Computed values

Task: estimate the LDA result for an ultrathin sheet of monoclinic Bi3SbTe6 (space group Cm) (2-layer).
Answer: electron affinity 4.45 eV

Task: estimate the LDA result for a sheet of HfZrS2Se2 (space group C2/m) (2 layers).
Answer: electron affinity 5.56 eV

Task: estimate the LDA result for an ultrathin sheet of rhombohedral SnBiSbSe4 (space group R3m) (2-layer) (remark: doubtful).
Answer: electron affinity 5.22 eV

Q: What does HSE06@PBE give for orthorhombic CaI2 (001) (space group Pnnm) (slab thickness = 6.8 Å)?
A: The electron affinity is 2.01 eV.

Task: estimate the LDA result for the (100) surface of Ga2SeS (space group Pmn21) (3.7 Å film).
Answer: electron affinity 4.75 eV

Q: What does PBEsol give for a (001) thin film of YN (approximately 15 Å thick, with Sc on the outermost Y sites)?
A: The electron affinity is 4.28 eV.

Q: What does LDA give for a (001) thin film of PbSe (approximately 9 Å thick, with Ge on the outermost Pb sites)?
A: The electron affinity is 4.79 eV.

Q: What does LDA give for the (11-20) surface of MgZnSe2 (space group P3m1) (6.1 Å film)?
A: The electron affinity is 3.81 eV.

Q: What does revPBE give for the (100) surface of SiGeO4 (space group Cmmm) (6.1 Å film)?
A: The electron affinity is 4.96 eV.

Task: estimate the r²SCAN result for an ultrathin sheet of SiP.
Answer: electron affinity 3.89 eV

Task: estimate the PBEsol result for the (110) surface of vacancy-ordered double perovskite Cs2SnCl6 (space group Fm-3m) (3.7 Å film).
Answer: electron affinity 3.86 eV

Task: estimate the HSE06@PBE result for ordered chalcopyrite ZnSnP2 (110) (slab thickness = 4.0 Å).
Answer: electron affinity 3.99 eV
Experimentally, ZnSnP2 (chalcopyrite, I-42d) has an electron affinity of 4.25 eV.

Task: estimate the r²SCAN result for wurtzite CdSe (10-10) (slab thickness = 15.2 Å).
Answer: electron affinity 4.51 eV
In the lab, CdSe (wurtzite, P63mc) shows an electron affinity of 4.95 eV (300 K).

Task: estimate the PBE result for a sheet of Bi6Te5SSe3 (remark: doubtful).
Answer: electron affinity 4.98 eV

Task: estimate the revPBE result for a sheet of GeTe.
Answer: electron affinity 3.27 eV

Q: What does r²SCAN give for the (001) surface of rock-salt CaSe (space group Fm-3m) (14.7 Å film)?
A: The electron affinity is 2.43 eV.
As measured, CaSe (Fm-3m) has an electron affinity of 2.32 eV (temperature dependence of conductivity and thermionic emission).